Calculated properties

compound & space group & system & method & remark & result & experimental value \\
\hline
ThMnSbN & P4/nmm & temperature: 300 & Boltzmann equation in r2SCAN & without scattering by spins & κ$_l$,avg (300 K, phonon BTE, r2SCAN) 7.92 W/m·K; r2SCAN phonon thermal conductivity κ$_{ph}$ in the direction of poorest heat conduction at 300 K 2.62 W/m·K; maximum-to-minimum directional phonon thermal conductivity ratio at 300 K from the r²SCAN functional 4 & - \\
2H-SiC & - & temperature: 300 & Boltzmann equation in r2SCAN & - & κ$_l$,avg (300 K, phonon BTE, r2SCAN) 477.15 W/m·K; r2SCAN phonon thermal conductivity κ$_{ph}$ in the direction of poorest heat conduction at 300 K 429 W/m·K; anisotropy factor κ$_{lat}$(max)/κ$_{lat}$(min) at T = 300 K from the BTE with the r2SCAN meta-GGA 1.17; mean relative phonon linewidth at 300 K (BTE, r2SCAN) 0.13 %; relative coherence contribution to the lattice thermal conductivity at 300 K (BTE, r2SCAN) 0.01 % & SiC (6H, P63mc): thermal conductivity 490 W/(m K) (293 K, doping 1e17 cm-3) \\
SiS$_2$ & I$\bar{4}$2d & temperature: 300 & Boltzmann equation in r2SCAN & - & κ$_l$,avg (300 K, phonon BTE, r2SCAN) 3.75 W/m·K; r2SCAN phonon thermal conductivity κ$_{ph}$ in the direction of poorest heat conduction at 300 K 2.23 W/m·K; maximum-to-minimum directional phonon thermal conductivity ratio at 300 K from the r²SCAN functional 3.1; mode-averaged phonon linewidth normalized by frequency at 300 K with the r2SCAN meta-GGA 1.0 %; relative coherence contribution to the lattice thermal conductivity at 300 K (BTE, r2SCAN) 5.61 % & - \\
Sn$_2$TeS & Pmn2$_1$ & temperature: 300 & Boltzmann equation in r2SCAN+rVV10 & - & κ$_l$,avg (300 K, phonon BTE, r2SCAN) 1.20 W/m·K; lattice thermal conductivity along the least conductive direction at 300 K (BTE, r2SCAN) 0.42 W/m·K; anisotropy factor κ$_{lat}$(max)/κ$_{lat}$(min) at T = 300 K from the BTE with the r2SCAN meta-GGA 5.16; mean relative phonon linewidth at 300 K (BTE, r2SCAN) 2.51 %; relative coherence contribution to the lattice thermal conductivity at 300 K (BTE, r2SCAN) 5.22 % & - \\
Ag$_2$AuGe$_2$Si$_3$P$_6$ & I$\bar{4}$2m & temperature: 300 & Boltzmann equation in r2SCAN & - & κ$_l$,avg (300 K, phonon BTE, r2SCAN) 0.74 W/m·K; lattice thermal conductivity along the least conductive direction at 300 K (BTE, r2SCAN) 0.74 W/m·K; anisotropy factor κ$_{lat}$(max)/κ$_{lat}$(min) at T = 300 K from the BTE with the r2SCAN meta-GGA 1.02; mean relative phonon linewidth at 300 K (BTE, r2SCAN) 4.62 %; relative coherence contribution to the lattice thermal conductivity at 300 K (BTE, r2SCAN) 30.93 % & - \\
MgNb$_2$O$_4$ & Pnnm & temperature: 300 & Boltzmann equation in r2SCAN & - & κ$_l$,avg (300 K, phonon BTE, r2SCAN) 29.66 W/m·K; lattice thermal conductivity along the least conductive direction at 300 K (BTE, r2SCAN) 10.26 W/m·K; anisotropy factor κ$_{lat}$(max)/κ$_{lat}$(min) at T = 300 K from the BTE with the r2SCAN meta-GGA 4.43; mean relative phonon linewidth at 300 K (BTE, r2SCAN) 0.59 %; relative coherence contribution to the lattice thermal conductivity at 300 K (BTE, r2SCAN) 0.79 % & - \\
Ba$_2$AlTaO$_6$ & Fm$\bar{3}$m & temperature: 300, grain: 20 & Boltzmann equation in r2SCAN & - & κ$_l$,avg (300 K, phonon BTE, r2SCAN) 8.94 W/m·K; lattice thermal conductivity along the least conductive direction at 300 K (BTE, r2SCAN) 8.94 W/m·K; anisotropy factor κ$_{lat}$(max)/κ$_{lat}$(min) at T = 300 K from the BTE with the r2SCAN meta-GGA 1.00; mean relative phonon linewidth at 300 K (BTE, r2SCAN) 1.72 %; relative coherence contribution to the lattice thermal conductivity at 300 K (BTE, r2SCAN) 4.17 %; mean phonon thermal conductivity κ$_{ph}$ at 300 K and 20 nm grain size calculated with the r2SCAN functional 3.5 W/m·K & - \\
SnSb2Te4 & R-3m & temperature: 300 & Boltzmann equation in r2SCAN+rVV10 & - & κ$_l$,avg (300 K, phonon BTE, r2SCAN) 1.19 W/m·K; mean relative phonon linewidth at 300 K (BTE, r2SCAN) 3.81 %; relative coherence contribution to the lattice thermal conductivity at 300 K (BTE, r2SCAN) 19.62 % & thermal conductivity 0.56 W/(m K) (320 K, less the electrons' part) \\
Y$_3$AlPo$_6$ & Cmc2$_1$ & temperature: 300 & Boltzmann equation in r2SCAN & - & κ$_l$,avg (300 K, phonon BTE, r2SCAN) 1.09 W/m·K; lattice thermal conductivity along the least conductive direction at 300 K (BTE, r2SCAN) 0.91 W/m·K; anisotropy factor κ$_{lat}$(max)/κ$_{lat}$(min) at T = 300 K from the BTE with the r2SCAN meta-GGA 1.30; mean relative phonon linewidth at 300 K (BTE, r2SCAN) 2.20 %; relative coherence contribution to the lattice thermal conductivity at 300 K (BTE, r2SCAN) 9.23 % & - \\
ZnBeSe2 & P-4m2 & temperature: 300, grain: 20 & Boltzmann equation in r2SCAN & - & κ$_l$,avg (300 K, phonon BTE, r2SCAN) 22.38 W/m·K; lattice thermal conductivity along the least conductive direction at 300 K (BTE, r2SCAN) 18.19 W/m·K; anisotropy factor κ$_{lat}$(max)/κ$_{lat}$(min) at T = 300 K from the BTE with the r2SCAN meta-GGA 1.35; mean relative phonon linewidth at 300 K (BTE, r2SCAN) 0.58 %; relative coherence contribution to the lattice thermal conductivity at 300 K (BTE, r2SCAN) 0.23 %; mean phonon thermal conductivity κ$_{ph}$ at 300 K and 20 nm grain size calculated with the r2SCAN functional 5.1 W/m·K & - \\
HgCdS$_2$ & I$\bar{4}$2d & temperature: 300 & Boltzmann equation in r2SCAN+rVV10 & - & κ$_l$,avg (300 K, phonon BTE, r2SCAN) 0.68 W/m·K; lattice thermal conductivity along the least conductive direction at 300 K (BTE, r2SCAN) 0.66 W/m·K; anisotropy factor κ$_{lat}$(max)/κ$_{lat}$(min) at T = 300 K from the BTE with the r2SCAN meta-GGA 1.09; r2SCAN+vdW average phonon linewidth-to-frequency ratio at 300 K 5.4 %; relative coherence contribution to the lattice thermal conductivity at 300 K (BTE, r2SCAN) 20.88 % & - \\
BaSr3In6Ga2Ge15 & R3 & temperature: 300 & Boltzmann equation in r2SCAN & - & κ$_l$,avg (300 K, phonon BTE, r2SCAN) 0.29 W/m·K; lattice thermal conductivity along the least conductive direction at 300 K (BTE, r2SCAN) 0.28 W/m·K; anisotropy factor κ$_{lat}$(max)/κ$_{lat}$(min) at T = 300 K from the BTE with the r2SCAN meta-GGA 1.02; mean relative phonon linewidth at 300 K (BTE, r2SCAN) 7.40 %; relative coherence contribution to the lattice thermal conductivity at 300 K (BTE, r2SCAN) 70.89 % & - \\
ZnGa$_2$GeN$_4$ & I$\bar{4}$2m & temperature: 300 & Boltzmann equation in r2SCAN & - & κ$_l$,avg (300 K, phonon BTE, r2SCAN) 88.64 W/m·K; r2SCAN phonon thermal conductivity κ$_{ph}$ in the direction of poorest heat conduction at 300 K 87.0 W/m·K; anisotropy factor κ$_{lat}$(max)/κ$_{lat}$(min) at T = 300 K from the BTE with the r2SCAN meta-GGA 1.06; mean relative phonon linewidth at 300 K (BTE, r2SCAN) 0.39 %; relative coherence contribution to the lattice thermal conductivity at 300 K (BTE, r2SCAN) 0.20 % & - \\
Mn6TeO12 & R-3 & temperature: 300 & Boltzmann equation in r2SCAN & without scattering by spins & κ$_l$,avg (300 K, phonon BTE, r2SCAN) 5.59 W/m·K; r2SCAN phonon thermal conductivity κ$_{ph}$ in the direction of poorest heat conduction at 300 K 3.91 W/m·K; maximum-to-minimum directional phonon thermal conductivity ratio at 300 K from the r²SCAN functional 1.6 & - \\
ScTiO$_2$(BO$_3$) & Cc & temperature: 300, grain: 20 & Boltzmann equation in r2SCAN & - & κ$_l$,avg (300 K, phonon BTE, r2SCAN) 5.30 W/m·K; lattice thermal conductivity along the least conductive direction at 300 K (BTE, r2SCAN) 4.54 W/m·K; anisotropy factor κ$_{lat}$(max)/κ$_{lat}$(min) at T = 300 K from the BTE with the r2SCAN meta-GGA 1.35; mean relative phonon linewidth at 300 K (BTE, r2SCAN) 2.09 %; relative coherence contribution to the lattice thermal conductivity at 300 K (BTE, r2SCAN) 11.62 %; mean phonon thermal conductivity κ$_{ph}$ at 300 K and 20 nm grain size calculated with the r2SCAN functional 2.9 W/m·K & - \\
AgHg$_2$GaTe$_4$ & Pmn2$_1$ & temperature: 300 & Boltzmann equation in r2SCAN+rVV10 & - & κ$_l$,avg (300 K, phonon BTE, r2SCAN) 0.46 W/m·K; lattice thermal conductivity along the least conductive direction at 300 K (BTE, r2SCAN) 0.39 W/m·K; anisotropy factor κ$_{lat}$(max)/κ$_{lat}$(min) at T = 300 K from the BTE with the r2SCAN meta-GGA 1.28; mean relative phonon linewidth at 300 K (BTE, r2SCAN) 7.00 %; relative coherence contribution to the lattice thermal conductivity at 300 K (BTE, r2SCAN) 21.30 % & - \\
RbTlCdS$_3$ & Cc & temperature: 300 & Boltzmann equation in r2SCAN+rVV10 & - & κ$_l$,avg (300 K, phonon BTE, r2SCAN) 0.47 W/m·K; lattice thermal conductivity along the least conductive direction at 300 K (BTE, r2SCAN) 0.31 W/m·K; anisotropy factor κ$_{lat}$(max)/κ$_{lat}$(min) at T = 300 K from the BTE with the r2SCAN meta-GGA 1.80; r2SCAN+vdW average phonon linewidth-to-frequency ratio at 300 K 6.4 %; relative coherence contribution to the lattice thermal conductivity at 300 K (dispersion-corrected r2SCAN) 46 % & - \\
HgAl2GeAs4 & I-42m & temperature: 300 & Boltzmann equation in r2SCAN & - & κ$_l$,avg (300 K, phonon BTE, r2SCAN) 6.31 W/m·K; lattice thermal conductivity along the least conductive direction at 300 K (BTE, r2SCAN) 5.46 W/m·K; anisotropy factor κ$_{lat}$(max)/κ$_{lat}$(min) at T = 300 K from the BTE with the r2SCAN meta-GGA 1.23; mean relative phonon linewidth at 300 K (BTE, r2SCAN) 0.85 %; relative coherence contribution to the lattice thermal conductivity at 300 K (BTE, r2SCAN) 1.17 % & - \\
Tl$_2$CdSiTe$_4$ & I$\bar{4}$2m & temperature: 300 & Boltzmann equation in r2SCAN+rVV10 & - & κ$_l$,avg (300 K, phonon BTE, r2SCAN) 0.39 W/m·K; lattice thermal conductivity along the least conductive direction at 300 K (BTE, r2SCAN) 0.25 W/m·K; anisotropy factor κ$_{lat}$(max)/κ$_{lat}$(min) at T = 300 K from the BTE with the r2SCAN meta-GGA 2.63; r2SCAN+vdW average phonon linewidth-to-frequency ratio at 300 K 6.6 %; relative coherence contribution to the lattice thermal conductivity at 300 K (dispersion-corrected r2SCAN) 20 % & - \\
Mg$_3$ZnO$_4$ & Pm$\bar{3}$m & temperature: 300, grain: 20 & Boltzmann equation in r2SCAN & - & κ$_l$,avg (300 K, phonon BTE, r2SCAN) 23.00 W/m·K; lattice thermal conductivity along the least conductive direction at 300 K (BTE, r2SCAN) 23.00 W/m·K; anisotropy factor κ$_{lat}$(max)/κ$_{lat}$(min) at T = 300 K from the BTE with the r2SCAN meta-GGA 1.00; mean relative phonon linewidth at 300 K (BTE, r2SCAN) 1.51 %; relative coherence contribution to the lattice thermal conductivity at 300 K (BTE, r2SCAN) 2.72 %; mean phonon thermal conductivity κ$_{ph}$ at 300 K and 20 nm grain size calculated with the r2SCAN functional 7.2 W/m·K & - \\
zircon-type YAsO4 & I41/amd & temperature: 300 & Boltzmann equation in r2SCAN & - & κ$_l$,avg (300 K, phonon BTE, r2SCAN) 13.45 W/m·K; lattice thermal conductivity along the least conductive direction at 300 K (BTE, r2SCAN) 11.16 W/m·K; anisotropy factor κ$_{lat}$(max)/κ$_{lat}$(min) at T = 300 K from the BTE with the r2SCAN meta-GGA 1.62; mean relative phonon linewidth at 300 K (BTE, r2SCAN) 1.20 %; relative coherence contribution to the lattice thermal conductivity at 300 K (BTE, r2SCAN) 3.24 % & - \\
Cs2Cd3SnSe6 & C2/c & temperature: 300 & Boltzmann equation in r2SCAN+rVV10 & - & κ$_l$,avg (300 K, phonon BTE, r2SCAN) 0.31 W/m·K; lattice thermal conductivity along the least conductive direction at 300 K (BTE, r2SCAN) 0.25 W/m·K; anisotropy factor κ$_{lat}$(max)/κ$_{lat}$(min) at T = 300 K from the BTE with the r2SCAN meta-GGA 1.37; r2SCAN+vdW average phonon linewidth-to-frequency ratio at 300 K 6.5 %; relative coherence contribution to the lattice thermal conductivity at 300 K (dispersion-corrected r2SCAN) 53 % & - \\
Mg$_7$ZnO$_8$ & Fm$\bar{3}$m & temperature: 300 & Boltzmann equation in r2SCAN & - & κ$_l$,avg (300 K, phonon BTE, r2SCAN) 21.31 W/m·K; r2SCAN phonon thermal conductivity κ$_{ph}$ in the direction of poorest heat conduction at 300 K 21.3 W/m·K; anisotropy factor κ$_{lat}$(max)/κ$_{lat}$(min) at T = 300 K from the BTE with the r2SCAN meta-GGA 1.00; mean relative phonon linewidth at 300 K (BTE, r2SCAN) 1.07 % & - \\
TaCuAg$_{2}$Te$_{4}$ & P$\bar{4}$2m & temperature: 300 & Boltzmann equation in r2SCAN & - & κ$_l$,avg (300 K, phonon BTE, r2SCAN) 2.64 W/m·K; lattice thermal conductivity along the least conductive direction at 300 K (BTE, r2SCAN) 2.36 W/m·K; anisotropy factor κ$_{lat}$(max)/κ$_{lat}$(min) at T = 300 K from the BTE with the r2SCAN meta-GGA 1.34; mean relative phonon linewidth at 300 K (BTE, r2SCAN) 2.42 %; relative coherence contribution to the lattice thermal conductivity at 300 K (BTE, r2SCAN) 1.49 % & - \\
rock salt CaO & - & temperature: 300 & Boltzmann equation in r2SCAN & - & κ$_l$,avg (300 K, phonon BTE, r2SCAN) 28.24 W/m·K; r2SCAN phonon thermal conductivity κ$_{ph}$ in the direction of poorest heat conduction at 300 K 28.2 W/m·K; anisotropy factor κ$_{lat}$(max)/κ$_{lat}$(min) at T = 300 K from the BTE with the r2SCAN meta-GGA 1.00; mean relative phonon linewidth at 300 K (BTE, r2SCAN) 1.50 %; relative coherence contribution to the lattice thermal conductivity at 300 K (BTE, r2SCAN) 1.00 % & thermal conductivity 30 W/(m K) (300 K) \\
Al$_4$Si$_3$O$_{12}$ & C2/m & temperature: 300 & Boltzmann equation in r2SCAN & - & κ$_l$,avg (300 K, phonon BTE, r2SCAN) 29.66 W/m·K; r2SCAN phonon thermal conductivity κ$_{ph}$ in the direction of poorest heat conduction at 300 K 17.6 W/m·K; anisotropy factor κ$_{lat}$(max)/κ$_{lat}$(min) at T = 300 K from the BTE with the r2SCAN meta-GGA 2.76; mean relative phonon linewidth at 300 K (BTE, r2SCAN) 0.75 %; relative coherence contribution to the lattice thermal conductivity at 300 K (BTE, r2SCAN) 2.41 % & - \\
CaZn2As2 & P-3m1 & temperature: 300 & Boltzmann equation in r2SCAN & - & κ$_l$,avg (300 K, phonon BTE, r2SCAN) 4.65 W/m·K; lattice thermal conductivity along the least conductive direction at 300 K (BTE, r2SCAN) 3.33 W/m·K; anisotropy factor κ$_{lat}$(max)/κ$_{lat}$(min) at T = 300 K from the BTE with the r2SCAN meta-GGA 1.60; mean relative phonon linewidth at 300 K (BTE, r2SCAN) 2.14 %; relative coherence contribution to the lattice thermal conductivity at 300 K (BTE, r2SCAN) 3.36 % & - \\
orthorhombic-I HfO2 & Pbca & temperature: 300 & Boltzmann equation in r2SCAN & - & κ$_l$,avg (300 K, phonon BTE, r2SCAN) 14.60 W/m·K; r2SCAN phonon thermal conductivity κ$_{ph}$ in the direction of poorest heat conduction at 300 K 13.3 W/m·K; anisotropy factor κ$_{lat}$(max)/κ$_{lat}$(min) at T = 300 K from the BTE with the r2SCAN meta-GGA 1.17; mean relative phonon linewidth at 300 K (BTE, r2SCAN) 1.40 %; relative coherence contribution to the lattice thermal conductivity at 300 K (BTE, r2SCAN) 3.56 % & HfO2 (phase not stated): thermal conductivity 1.7 W/(m K) (typical insulator ceramic) \\
MgTe9 & C2 & temperature: 300 & Boltzmann equation in r2SCAN+rVV10 & - & κ$_l$,avg (300 K, phonon BTE, r2SCAN) 0.76 W/m·K; lattice thermal conductivity along the least conductive direction at 300 K (BTE, r2SCAN) 0.64 W/m·K; anisotropy factor κ$_{lat}$(max)/κ$_{lat}$(min) at T = 300 K from the BTE with the r2SCAN meta-GGA 1.40; mean relative phonon linewidth at 300 K (BTE, r2SCAN) 2.59 %; relative coherence contribution to the lattice thermal conductivity at 300 K (BTE, r2SCAN) 17.52 % & - \\
BaMg2WN4 & P3121 & temperature: 300 & Boltzmann equation in r2SCAN & - & κ$_l$,avg (300 K, phonon BTE, r2SCAN) 7.94 W/m·K; lattice thermal conductivity along the least conductive direction at 300 K (BTE, r2SCAN) 7.84 W/m·K; anisotropy factor κ$_{lat}$(max)/κ$_{lat}$(min) at T = 300 K from the BTE with the r2SCAN meta-GGA 1.04; mode-averaged phonon linewidth normalized by frequency at 300 K with the r2SCAN meta-GGA 1.2 %; relative coherence contribution to the lattice thermal conductivity at 300 K (BTE, r2SCAN) 3.69 % & - \\
Sn2GeTa4O13 & P1 & temperature: 300 & Boltzmann equation in r2SCAN & - & κ$_l$,avg (300 K, phonon BTE, r2SCAN) 2.30 W/m·K; mean relative phonon linewidth at 300 K (BTE, r2SCAN) 2.87 %; relative coherence contribution to the lattice thermal conductivity at 300 K (BTE, r2SCAN) 17.83 % & - \\
VO(SO$_4$) & P2$_1$/c & temperature: 300 & Boltzmann equation in r2SCAN & without scattering by spins & κ$_l$,avg (300 K, phonon BTE, r2SCAN) 7.13 W/m·K; lattice thermal conductivity along the least conductive direction at 300 K (BTE, r2SCAN) 3.38 W/m·K; anisotropy factor κ$_{lat}$(max)/κ$_{lat}$(min) at T = 300 K from the BTE with the r2SCAN meta-GGA 2.77 & - \\